{"compound": "Cd3ZnSe2Te2", "space_group": "P3m1", "method": "PBE", "remark": "doubtful: the gap is so narrow that the bands may be crossed or inverted", "computed band gap [eV]": 0.04}
{"compound": "GeBi2Sb2Te7", "space_group": "P3m1", "system": "+3% biaxial strain in the (0001) plane", "method": "HSE06@PBE", "remark": "doubtful: the step to a band edge, which was taken from another method's bands, may not hold here", "computed band gap [eV]": 0.30}
{"compound": "MgZnTe2", "space_group": "P3m1", "method": "HSE03", "computed band gap [eV]": 2.04}
{"compound": "Ba3BPO3", "space_group": "P63/mmc", "system": "+1% (0001) biaxial strain", "method": "HSE06@PBE", "computed band gap [eV]": 2.13}
{"compound": "sinoite (disilicon dinitride oxide)", "method": "PBEsol", "computed band gap [eV]": 4.71}
{"compound": "MgHgSe2", "space_group": "P63mc", "method": "HSE06@PBE", "computed band gap [eV]": 1.01}
{"compound": "CsLaSn2O6", "space_group": "I-42m", "method": "HSE06@PBE", "computed band gap [eV]": 2.48}
{"compound": "GaSe (gallium(II) selenide)", "system": "2D sheet, +3% in-plane uniaxial strain perpendicular to the shortest lattice vector, other dimensions fixed", "method": "r²SCAN+D3(BJ)-ATM", "computed band gap [eV]": 2.17}
{"compound": "fluorite-type magnesium fluoride", "space_group": "Fm-3m", "method": "HSE06", "computed band gap [eV]": 8.70, "expt.": "MgF2 (P42/mnm): band gap 12.4 eV (reflectance)"}
{"compound": "LiYTa", "space_group": "P63/mmc", "method": "r2SCAN", "computed band gap [eV]": 0.00}
{"compound": "TaGeSi", "space_group": "Cm", "system": "using the WGeSi cell parameters", "method": "PW91", "computed band gap [eV]": 0.00, "expt.": "unstrained TaGeSi (phase not stated): band gap 0 eV (metallic, no gap)"}
{"compound": "BiInS3", "system": "2D sheet", "method": "HSE03", "computed band gap [eV]": 0.63}
{"compound": "FePtPdNi", "space_group": "Pmmm", "system": "+3% (001) biaxial strain", "method": "PBE", "computed band gap [eV]": 0.00}
{"compound": "pyrochlore Y2Hf2O7", "space_group": "Fd-3m", "system": "-0.5% uniaxial strain along [110]", "method": "PBE", "computed band gap [eV]": 3.30}
{"compound": "In8Te3Se3S2", "space_group": "Pm", "system": "-1% (001) biaxial strain", "method": "LAK", "computed band gap [eV]": 1.19}
{"compound": "WMoO6", "space_group": "P4mm", "system": "under biaxial strain of +2% in the (001) plane, other dimensions fixed", "method": "AM05", "computed band gap [eV]": 0.00}